CsLiPb<sub>2</sub>Br<sub>6</sub> (space group P4/mmm, no. 123) by HSE06@PBE -> theoretical E<sub>g</sub>^dir 2.175 eV
Co<sub>2</sub>RuSi (space group Fm-3m, no. 225) by MACE-MPA-0 (machine-learned potential) -> lowest zone-center optical phonon frequency (negative if imaginary) 86.94 cm-1
Cs<sub>3</sub>IBr<sub>2</sub> (space group P-6m2, no. 187) by DFT-PBE -> G<sub>VRH</sub> 4.16 GPa, isotropic Young's modulus in the Voigt–Reuss–Hill (VRH) scheme 10.86 GPa, elastic modulus C<sub>11</sub> 12.95 GPa, elastic modulus C<sub>12</sub> 7.22 GPa, elastic modulus C<sub>13</sub> 6.10 GPa
WC-type tungsten mononitride by PET-OMAD-S (machine-learned potential) -> G<sub>VRH</sub> 115.4 GPa, isotropic Young's modulus in the Voigt–Reuss–Hill (VRH) scheme 312.7 GPa, elastic modulus C<sub>11</sub> 547.1 GPa, elastic modulus C<sub>12</sub> 214.6 GPa, elastic modulus C<sub>13</sub> 291.6 GPa, elastic modulus C<sub>33</sub> 563.8 GPa; vs expt.: WN (phase not stated): Young's modulus = 390 GPa (single crystal)
AuCu<sub>6</sub> (space group R-3m, no. 166) by DFT-PBEsol -> average volume per atom 12 A^3/atom
PdNi6Al (space group P4/mmm), -1.6% biaxial strain in the (001) plane by DFT-PBEsol -> unit cell dimension a 3.505 Å, length of lattice vector c 7.213 Å, crystallographic density D<sub>x</sub> 9.099 g/cm3, mean nearest-neighbor separation 2.478 Å, minimum first-shell distance around Pd 2.478 Å, distance from palladium to the furthest atom in its first coordination sphere 2.548 Å
aluminum niobate (AlNbO<sub>4</sub>) (space group Imm2, no. 44) by DFT-PBE -> theoretical E<sub>g</sub>^dir 3.742 eV
VNb2MoSi8 (space group P4/mmm) by DFT-r2SCAN -> D(E) averaged from about 0.4 eV below to about 0.4 eV above E<sub>F</sub> 0.283 states/eV per atom
InGaSe2 (space group R3m) by PBE+D3 -> lowest zone-center optical phonon frequency (negative if imaginary) 42.43 cm-1
indium antimonide (InSb) (space group Immm, no. 71) by DFT-PBEsol -> unit cell dimension a 3.169 Å, lattice parameter b 5.565 Å, length of lattice vector c 5.990 Å, crystallographic density D<sub>x</sub> 7.437 g/cm3, mean nearest-neighbor separation 2.995 Å, minimum first-shell distance around Sb 2.995 Å; vs expt.: a = 3.18 Å (synchrotron X-ray diffraction, on the paper's own axes); InSb (F-43m): density = 5.8 g/cm³
PbCdSeTe (space group P3m1, no. 156) by PET-OMat-S (machine-learned potential) -> lowest zone-center optical phonon frequency (negative if imaginary) 22.80 cm-1
ScMn<sub>6</sub>Ge<sub>6</sub> (space group P6/mmm, no. 191), +3% strain along the [1-100] axis, no transverse cell relaxation by PET-OMat-S (machine-learned potential) -> strain energy per atom 9.658 meV per atom, uniaxial normal stress (compression negative) 6.998 GPa